KNaEuTaO5 (P4/nmm): calculated and measured properties

Volume: calculated: r2SCAN 14.74 Å³/atom | experiment: 14.78 Å³/atom (294 K, diffraction)